Simulation summary

According to SevenNet-l3i5 (machine-learned potential), A15 Nb3Os in Pm-3n, cubic (+1% [001] uniaxial strain) has an energy relative to the unstrained cell of 0.809 meV/atom and a uniaxial stress, positive in tension of 1.485 GPa.
At the DFT-PBE level, ordered In0.5Al0.5Sb in P-4m2, tetragonal (+1% uniaxial deformation along [100], cell otherwise fixed) shows an energy relative to the unstrained cell of 0.556 meV/atom and a uniaxial stress, positive in tension of 0.786 GPa.
At the HSE06@PBE level, ordered CdS0.5Se0.5 in P3m1, trigonal (P3m1 atomic arrangement with 33% mixed pairs) shows a calculated band gap of 1.56 eV.
At the GFN1-xTB (tight binding) level, wurtzite CuCl shows an elastic constant C33 of 87.25 GPa, an elastic constant C44 of 10.57 GPa, a Poisson's ratio (Hill average) of 0.403, a longitudinal speed of sound in a polycrystal of 4.388 km/s, a transverse speed of sound in a polycrystal of 1.770 km/s and an elastic Debye temperature of 216.6 K. Experiment gives CuCl (F-43m) a Debye temperature of 179 K. Experiment gives CuCl (zincblende, F-43m) a Poisson's ratio of 0.396 (Hill average from single-crystal stiffnesses, ultrasonic pulse), a longitudinal speed of sound of 3.512 km/s (Hill average from single-crystal stiffnesses, ultrasonic pulse) and a transverse speed of sound of 1.456 km/s (Hill average from single-crystal stiffnesses, ultrasonic pulse).